SrHOCl (P63mc) by r²SCAN => V/N 19 Å3/atom
YIrFeB2 (I-4m2) by GGA-PBEsol => V/N 13 Å3/atom
CaC2N2S2 (C2/c) by r²SCAN => V/N 17 Å3/atom [experiment: volume = 17.37 Å³/atom (diffraction)]
In3GaTeSe3 (R3m), -2.4% uniaxial strain along [11-20] by r2SCAN+D3(BJ) => V/N 29 Å3/atom
B2Br3I3 (Pm), at 6 GPa by MACE-MPA-0+D3(BJ) (machine-learned potential) => V/N 27 Å3/atom
Sr2Bi2S7 (Imma), at 4 GPa by GGA-PBEsol => V/N 24 Å3/atom
CoTi2S4 (C2/m) by GFN1-xTB (tight binding) (remark: doubtful: it relaxed to a cell whose proportions differ from the given one's by over 8%) => V/N 15 Å3/atom
Sc5SeS4 (R-3m) by r²SCAN => V/N 18 Å3/atom
VFeCoGe (P4mm) by TM => V/N 12 Å3/atom
Ge2Te3 (P-31m), +1% uniaxial strain along [0001] by r2SCAN+rVV10 => V/N 30 Å3/atom
LaAu4Sn3 (P4/mmm) by r²SCAN => V/N 24 Å3/atom
MnS (P42/mnm), at 2.5 GPa by GGA-PBEsol => V/N 19 Å3/atom [experiment: MnS (F-43m) at ambient pressure: volume = 21.95 Å³/atom (diffraction)]
Mn2V2Cr3Ru (Pmmm) by GGA-PBEsol (remark: doubtful) => V/N 12 Å3/atom
Hg2Zn2S3Te (Cm) by GGA-PBEsol => V/N 24 Å3/atom
La2GeI2 (R-3m) by rev-vdW-DF2 => V/N 37 Å3/atom [experiment: volume = 37.51 Å³/atom (diffraction)]
CsPtO6I (P312) by r²SCAN => V/N 18 Å3/atom
Au5In (R32) by HSE => V/N 18 Å3/atom
GeCl3F3Si (C2/m) by r2SCAN+D3(BJ) => V/N 23 Å3/atom
AgNi2IO6 (R3) by GGA-PBEsol (remark: not the ground state) => V/N 11 Å3/atom
Li3PO4 (Pnma) by r²SCAN => V/N 10 Å3/atom [experiment: volume = 9.85 Å³/atom (diffraction)]
InAlBAs3 (Pm), Pm order with 56% unlike pairs by GGA-PBEsol => V/N 21 Å3/atom
GaB4NP4 (R3m) by r²SCAN => V/N 12 Å3/atom
Na4LiI5 (R-3m), -2% biaxial strain in the (11-20) plane by HSE => V/N 32 Å3/atom
Cu4Ge2TeSSe4 (Cm) by r²SCAN => V/N 22 Å3/atom
LiMgAl4 (F-43m) by LDA => V/N 18 Å3/atom
CrNi3S4 (P-43m) by LDA => V/N 16 Å3/atom
Hf4ZrRh (P4/mmm), +1% uniaxial strain along [001] by r2SCAN-L => V/N 21 Å3/atom
Be2CuAlTe4 (I-42m) by GGA-PBEsol => V/N 24 Å3/atom
TaVAu4Ni2 (C222) by PET-OMat-S (machine-learned potential) => V/N 15 Å3/atom
V5MoRu4 (P4/mmm) by optPBE-vdW => V/N 14 Å3/atom
LaIrPdSb2 (P4/nmm) by SevenNet-0 (machine-learned potential) => V/N 23 Å3/atom
CuInI4 (C2/m) by rev-vdW-DF2 => V/N 33 Å3/atom